First-principles data

At the GGA-PBE level, orthorhombic Al$_{8}$Ni$_{7}$Co (Pmmm) shows a volume of 12.0 Å³/atom. According to r²SCAN, In2Al4Sb3As3 (Cm) has a volume of 27.7 Å³/atom. At the BKS (force field) level, cubic silica (Fd$\bar{3}$m) (+1% (110) biaxial strain) shows a volume of 17.1 Å³/atom. As measured, unstrained SiO2 (Fd-3m) has a volume of 15.04 Å³/atom (diffraction). At the r²SCAN level, monoclinic AlInS$_{3}$ (Cm) shows a volume of 21.1 Å³/atom. At the LDA level, wurtzite cadmium oxide (P6$_{3}$mc) shows a volume of 15.5 Å³/atom. As measured, CdO (Fm-3m) has a volume of 12.95 Å³/atom (diffraction). According to GGA-PBEsol, orthorhombic Zn$_{3}$S$_{2}$Se (Imm2) has a volume of 20.2 Å³/atom. According to GGA-PBEsol, orthorhombic SnZr$_{2}$SiO$_{8}$ (Pmmm) has a volume of 11.5 Å³/atom. At the GGA-PBEsol level, hexagonal NbTaC$_{2}$ (P$\bar{6}$m2) shows a volume of 12.9 Å³/atom.